Mo2CoAl (F-43m), in the Cr2CoAl lattice
functional: PW91
net magnetic moment: 0.00 μB per atom

Na2AgI3 (P-3m1)
functional: DFT-LDA
remark: doubtful: it includes the strain energy of another functional's geometry
formation energy: -1.12 eV per atom

IrRh (P4/mmm), ε_biax = -2.25% in the (001) plane, all other strains zero
functional: vdW-DF-cx
remark: without LO-TO splitting
highest zone-center phonon frequency: 245 cm⁻¹

La2Ru3Fe3Si4 (P2/m)
functional: PET-OMat-S (machine-learned potential)
volume: 15.9 Å³ per atom

CdS (P63mc), in the CdSe lattice
functional: DFT-LDA
remark: without LO-TO splitting
highest zone-center phonon frequency: 253 cm⁻¹
experiment: CdS (F-43m): highest zone-centre phonon = 246 cm⁻¹ (film, 4.1 nm, 100 K, in situ resonant Raman)

Zr3TiO8 (Amm2)
functional: r²SCAN
remark: doubtful: it includes the strain energy of another functional's geometry
formation energy: -3.61 eV per atom

Cu2H2OS (Pm), biaxial ε∥ = -0.8%, (001) plane
functional: GGA-PBEsol
calculated band gap: 0.00 eV

CuPt-ordered InAlP2
functional: GGA-PBE
volume: 23.5 Å³ per atom

CdCo2O3 (P3m1), 16 GPa
functional: r²SCAN
density of states within about 0.2 eV of the Fermi level: 0.309 states/eV per atom
spin polarisation near the Fermi level: -63.13 %
largest spin moment on one atom: 2.535 μB

1T-HfS2 (P-3m1), -1% axial strain in the [11-20] direction
functional: DFT-LDA
calculated band gap: 0.50 eV
experiment: unstrained HfS2 (1T, CdI2-type, P-3m1): band gap = 1.99 eV (300 K, optical absorption)

Pt2TlS3 (P-3m1), biaxial ε∥ = +0.75%, (0001) plane
functional: HSE06@PBE
calculated smallest direct gap: 1.641 eV

Sn4S5Se3 (Cm)
functional: mBJ
calculated band gap: 1.24 eV
experiment: SnS1.25Se0.75 (alloy, P-3m1): optical gap = 1.71 eV (300 K, piezoreflectance)

Ti3TaNi2Al6 (P2/m)
functional: GGA-PBEsol
lattice constant a: 7.220 Å
lattice constant b: 2.896 Å
lattice constant c: 8.955 Å
density: 5.727 g/cm³
mean distance to the nearest neighbour: 2.556 Å
β of the conventional cell: 110.8 °

In6AlN7 (C2/m)
functional: SevenNet-0 (machine-learned potential)
volume: 12.7 Å³ per atom

beta-Si3N4 (P63/m), +0.75% biaxial strain in the (0001) plane
functional: GGA-PBE
static dielectric constant: 8.3
experiment: unstrained Si3N4 (β, P63/m): static permittivity = 7.9 (ceramic, 298 K)

BaYAgCuO5 (P4mm), ε_biax = +1% in the (001) plane, all other strains zero
functional: GGA-PBE
remark: doubtful
density of states within about 0.2 eV of the Fermi level: 0.428 states/eV per atom

ZnSnN2 (Ima2)
functional: PET-OMat-S+D3(BJ) (machine-learned potential)
shear modulus (Hill average): 65.32 GPa
Young's modulus (Hill average): 169.1 GPa
highest zone-centre vibration of the computed cell: 634.0 cm⁻¹
energy relative to the R3m order: -45.01 meV/atom

AgCuAu2Sn2 (Cmcm), +2.4% biaxial strain in the (001) plane
functional: GGA-PBE
density of states within about 0.4 eV of the Fermi level: 0.363 states/eV per atom
mean in-plane stress, positive in tension: 2.047 GPa

Sb (P63/mmc)
functional: LDA (VWN)
density of states within about 0.2 eV of the Fermi level: 0.695 states/eV per atom
mean Fermi velocity: 10.62 10⁵ m/s

Cs2SiP2 (Ibam), -1.5% axial strain in the [010] direction
functional: GGA-PBEsol
lattice constant a: 7.428 Å
lattice constant b: 13.86 Å
lattice constant c: 6.145 Å
density: 3.736 g/cm³
mean distance to the nearest neighbour: 2.747 Å
shortest distance from Si to its first shell of neighbours: 2.279 Å
experiment: Cs2SiP2 (Ibam): a = 14.127, b = 7.462, c = 6.196 Å (published cell from J. Less-Common Met. 175, on the paper's own axes)

WHf3Se2Te6 (P3m1)
functional: DFT-LDA
density of states within about 0.4 eV of the Fermi level: 0.446 states/eV per atom

MnPt3O8 (C2/m), -1.5% biaxial strain in the (001) plane
functional: MACE-MPA-0 (machine-learned potential)
volume: 11.0 Å³ per atom

CdZnSe2 (P-4m2), biaxial ε∥ = +1%, (001) plane
functional: r²SCAN
lattice constant a: 4.188 Å
lattice constant c: 5.890 Å
density: 5.397 g/cm³
mean distance to the nearest neighbour: 2.522 Å
shortest distance from Zn to its first shell of neighbours: 2.480 Å
longest distance from Zn to its first shell of neighbours: 2.480 Å

Pb4C3Ge (P3m1)
functional: optB88-vdW
density of states within about 0.2 eV of the Fermi level: 0.305 states/eV per atom